Computed values

At the LDA level, NbPt2Si3 (space group Pmc2_1) shows a mean density of states in a window of roughly ±0.4 eV centred on E_F of 0.299 states/eV per atom.
At the revPBE level, skutterudite-type NiSb3 shows a calculated VBM–CBM gap of 0.00 eV.
At the revPBE+D3(BJ) level, antiperovskite Ca3SnO (space group Pm-3m) shows an E_form of -1.75 eV/atom.
According to SevenNet-0 (machine-learned potential), Cd3F2Br4 (space group I4/mmm) has an E_form of -1.26 eV/atom.
According to PBEsol, K2TeO3 (space group P-3) (-4.5% biaxial strain in the (0001) plane) has a cell length a of 6.001 Å, a cell length c of 7.202 Å, a calculated density of 3.753 g/cm³, a mean NN distance of 2.130 Å, a minimum first-shell distance around O of 1.870 Å and a longest O bond length in the first coordination shell of 1.870 Å. Experiment gives unstrained K2TeO3 (P-3) a = 6.279, c = 7.069 Å (diffraction).
According to PBEsol, ordered Ga0.5Al0.5N (space group Pmn2_1) (at 6 GPa) has a low-frequency dielectric constant of 9.1.
At the PBEsol level, Ag2Ga (space group P-62m) (at 6 GPa) shows a cell volume per atom of 15.5 Å³/atom.
At the PBEsol level, ZnSc2O4 (space group Fd-3m) shows a m_h* (harmonic average over directions) of 0.926 m_0, a G_VRH of 75.98 GPa, an E_VRH of 197.1 GPa, a c11 of 240.1 GPa and a c12 of 122.4 GPa.
According to PBEsol, Fe5CoNi2B8 (space group Pm) has a cell volume per atom of 7.7 Å³/atom.
At the r2SCAN level, ordered AgMg0.5Hg0.5AsS3 (space group P1) (+0.75% uniaxial strain along [100]) shows a cell length a of 6.604 Å, a unit-cell edge length b of 6.569 Å, a cell length c of 7.746 Å, a calculated density of 4.859 g/cm³, a mean NN distance of 2.350 Å and a minimum first-shell distance around S of 2.238 Å.
At the MACE-MPA-0 (machine-learned potential) level, ScGaAl2O6 (space group R3) (+1% uniaxial strain along [0001]) shows a cell volume per atom of 9.8 Å³/atom.
According to SevenNet-0 (machine-learned potential), Li2TaSbO6 (space group R3) has a cell volume per atom of 10.8 Å³/atom.
At the PET-OMAD-S (machine-learned potential) level, Al3AsSb2 (space group P3m1) shows a cell volume per atom of 27.0 Å³/atom.
At the r2SCAN level, Sc3In2GaN6 (space group R3) shows a low-frequency dielectric constant of 12.6.
According to r2SCAN, a 2D form of ordered ReSSe0.5Te0.5 has a mean density of states in a window of roughly ±0.2 eV centred on E_F of 0.224 states/eV per atom.
According to PBEsol, a 2D form of Hf3S5Se (-0.75% biaxial strain in its plane) has an ionization energy of 6.05 eV.
According to MACE-MPA-0+D3(BJ) (machine-learned potential), LaPIn2O6 (space group P-3m1) has an E_form of -1.81 eV/atom.
According to HSE06@PBE, CuPt-ordered Ga0.5Al0.5As (space group R3m) (-3% uniaxial strain along [1-100]) has a calculated E_g (direct) of 1.278 eV.
At the PBE level, beta-Zn2V2O7 shows a m_h* (harmonic average over directions) of 1.892 m_0.
According to PBE, PbWS2Te2 (space group P3m1) (remark: doubtful: it includes the strain energy of another functional's geometry) has an E_form of -0.19 eV/atom.
According to rVV10, WTe2 (space group R3m) has a calculated VBM–CBM gap of 0.85 eV. In experiments on WTe2 (1T', 6-layer polytype), the band gap is 0.06 eV (quantum spin Hall monolayer on bilayer graphene/6H-SiC, ARPES).
According to PET-MAD-S 1.6 (machine-learned potential), RuAl2 (space group Fddd) (+2% uniaxial strain along [100], other dimensions held) (remark: without LO-TO splitting) has a top zone-centre optical mode of 451 cm-1.
At the PET-OMAD-S (machine-learned potential) level, TiGaAl (space group I41md) (remark: without LO-TO splitting) shows a top zone-centre optical mode of 343 cm-1.
According to LDA, Al6P5As (space group P-4m2) has a m_e* of 0.31 m_0.
According to WC, Co3GaN (space group Pm-3m) has a net spin moment of 0.49 μB/atom.
At the rSCAN level, Cs2FBr (space group P4/mbm) shows a cell volume per atom of 35.6 Å³/atom.
At the LAK level, CuPt-ordered InAs0.5Sb0.5 (remark: doubtful: it includes the strain energy of another functional's geometry) shows an E_form of -0.36 eV/atom.
At the SevenNet-l3i5 (machine-learned potential) level, SrHg (space group Pm-3m) shows a cell volume per atom of 32.5 Å³/atom. Experiment gives SrHg (Pm-3m) a volume of 30.16 Å³/atom (diffraction).
According to PBE, Ta6Mo (space group C2/m) has a calculated VBM–CBM gap of 0.00 eV.
According to HSE06, Sr3HfTi2O9 (space group P-3m1) has a calculated VBM–CBM gap of 3.72 eV.
According to PBEsol, Ti3PtSi4 (space group P2_1/m) (remark: doubtful: it includes the strain energy of another functional's geometry) has an E_form of -0.70 eV/atom.
According to PBE, AlB2 (space group P6/mmm) (+1.5% biaxial strain in the (10-10) plane) has a mean density of states in a window of roughly ±0.2 eV centred on E_F of 0.128 states/eV per atom.